{"compound": "Al3N2P", "space_group": "Imm2", "method": "PBE", "shear modulus (Hill average) [GPa]": 82.25, "Young's modulus (Hill average) [GPa]": 206.1}
{"compound": "TiO₂ (titania)", "space_group": "Fd-3m", "system": "under an applied pressure of 1.5 GPa", "experiment": "TiO2 (P42/mnm) at ambient pressure: volume 10.39 Å³/atom (300 K, diffraction)", "method": "GFN1-xTB (tight binding)", "volume [Å³ per atom]": 20.7}
{"compound": "Sc3YIn2B3N9", "space_group": "P31m", "method": "PBEsol", "energy of formation [eV per atom]": -0.81}
{"compound": "Ag₆ZnSi", "space_group": "Pmm2", "method": "PET-OMat-S (machine-learned potential)", "energy of formation [eV per atom]": 0.05}
{"compound": "ordered W₀.₅Mo₀.₅Te₂", "space_group": "P-6m2", "system": "biaxial ε∥ = +1%, (0001) plane", "method": "HSE06@PBE", "calculated smallest direct gap [eV]": 1.307}
{"compound": "Mo (molybdenum)", "method": "PBEsol+SOC", "density of states within about 0.2 eV of the Fermi level [states/eV per atom]": 0.624, "mean Fermi velocity [10⁵ m/s]": 7.689}
{"compound": "ordered Mg₀.₈Zn₀.₂Se", "space_group": "C2/m", "method": "MACE-MPA-0 (machine-learned potential)", "energy of formation [eV per atom]": -1.07}
{"compound": "InGaPSb", "space_group": "P3m1", "system": "biaxial ε∥ = -0.5%, (0001) plane", "method": "PBE", "energy relative to the unstrained cell [meV/atom]": 0.683, "mean in-plane stress, positive in tension [GPa]": -0.542}
{"compound": "ordered Hf₀.₅Ti₀.₅Ir₂", "space_group": "F-43m", "method": "PET-MAD-S 1.6 (machine-learned potential)", "remark": "without LO-TO splitting", "top optical phonon [cm⁻¹]": 294}
{"compound": "La3FeAl2O9", "space_group": "P4/mmm", "system": "+1% biaxial strain in the (110) plane", "method": "PBEsol", "volume [Å³ per atom]": 11.0}
{"compound": "LiZnH₂", "space_group": "P4/mmm", "method": "r2SCAN", "calculated band gap [eV]": 0.00}
{"compound": "Au₈WSSe₆", "space_group": "P3m1", "method": "rVV10", "density of states within about 0.4 eV of the Fermi level [states/eV per atom]": 0.711}
{"compound": "Zr₂TeS₂Se", "system": "ultrathin sheet", "method": "MS2", "remark": "doubtful", "work function [eV]": 5.15}
{"compound": "GaP (gallium(III) phosphide)", "experiment": "volume 20.24 Å³/atom (diffraction)", "method": "PBE", "volume [Å³ per atom]": 21.3}
{"compound": "MgCu₂SnS₄", "space_group": "I-4", "system": "under uniaxial strain of +1.5% in the [001] direction", "experiment": "MgCu2SnS4 (I-4): band gap 1.55 eV (film, optical absorption)", "method": "HSEsol", "calculated smallest direct gap [eV]": 1.411}
{"compound": "YAuO2", "space_group": "P63/mmc", "system": "+3% biaxial strain in the (0001) plane, other dimensions held", "method": "HSE06@PBE", "calculated smallest direct gap [eV]": 3.642}